monoclinic zirconium(IV) oxide (P21/c, #14), In-for-Zr substitution, 1 in 16 by DFT (LDA) -> calculated widest gap near the Fermi level 3.465 eV, calculated gap between filled and empty levels 0.000 eV [lab value: undoped ZrO2 (P21/c): band gap 5.5 eV]
SnTiBa2O6 (Pmm2, #25), P-for-O substitution (site 1 of 5), 1 in 24 by DFT-r2SCAN -> calculated widest gap near the Fermi level 0.753 eV, calculated gap between filled and empty levels 0.753 eV
H2InAsO5 (P-1, #2), Si-for-As substitution, 1 in 4 by DFT-HSE06 -> calculated widest gap near the Fermi level 2.412 eV, calculated gap between filled and empty levels 2.412 eV, net spin moment of the cell 1 μB, largest spin moment on one atom 0.685 μB
hexagonal delafossite CuScO2, Hg-for-Cu substitution, 1 in 8 by evGW0@r²SCAN (remark: doubtful) -> calculated widest gap near the Fermi level 1.139 eV [lab value: undoped CuScO2 (phase not stated): optical gap 3.3 eV]
PbWO4 (P213, #198) by DFT-HSE06 -> calculated widest gap near the Fermi level 5.702 eV, calculated gap between filled and empty levels 5.702 eV [lab value: PbWO4 (I41/a): band gap 4.7 eV (thermoluminescence and photocurrent)]
SbBO3, 2D sheet by HISS -> calculated widest gap near the Fermi level 5.665 eV, calculated gap between filled and empty levels 5.665 eV
Mg2Hg2ZnS5 (Cm) by SCAN+rVV10 -> calculated widest gap near the Fermi level 1.469 eV, calculated gap between filled and empty levels 1.469 eV
Mg2Si2P3As (C2, #5), Bi-for-As substitution, 1 in 8 by HLE17 -> calculated widest gap near the Fermi level 2.014 eV, calculated gap between filled and empty levels 2.014 eV
ZnN2O6 (Pa-3), Ge substituting for N, 1 in 8 by DFT-r2SCAN -> calculated widest gap near the Fermi level 3.389 eV, calculated gap between filled and empty levels 0.000 eV
ordered SiS0.5Se1.5 (Cm, #8), Sb-for-Se substitution (site 3 of 3), 1 in 18 by HSE06+D3 -> calculated widest gap near the Fermi level 1.604 eV, calculated gap between filled and empty levels 1.604 eV, net spin moment of the cell 1 μB, largest spin moment on one atom 0.524 μB
Li3TaO4 (trilithium tantalate) (I-43m, #217) by evGW0@PBEsol -> calculated widest gap near the Fermi level 7.042 eV, calculated gap between filled and empty levels 7.042 eV [lab value: Li3TaO4 (alloy, Fm-3m): band gap 4.65 eV]
Ba3SiCl2 (Immm), neutral Cl vacancy, 30-atom cell by DFT-HSE06 -> calculated widest gap near the Fermi level 0.210 eV, calculated gap between filled and empty levels 0.210 eV, net spin moment of the cell 1 μB, largest spin moment on one atom 0.029 μB
rutile tin(IV) oxide, Be-for-Sn substitution, 1 in 8 by DFT-PBEsol -> calculated widest gap near the Fermi level 1.504 eV, calculated gap between filled and empty levels 0.000 eV [lab value: SnO2 (P42/mnm): band gap 3.6 eV (n-type)]
CsKNaP (P-3m1), neutral K vacancy, 32-atom cell by DFT (LDA) -> calculated widest gap near the Fermi level 0.302 eV, calculated gap between filled and empty levels 0.000 eV
Cu2BaGeS4 (P3121, #152), neutral vacancy on the Cu sublattice, 24-atom cell by r²SCAN+D3(BJ)-ATM (remark: doubtful: the moment doesn't fit the electron count, so bands are partly filled on this k-mesh) -> calculated widest gap near the Fermi level 1.694 eV, calculated gap between filled and empty levels 0.000 eV [lab value: undoped Cu2BaGeS4 (P3121): band gap 2.49 eV (UV-vis diffuse reflectance)]
In2Si2O7 (C2/m) by WC -> calculated widest gap near the Fermi level 2.819 eV, calculated gap between filled and empty levels 2.819 eV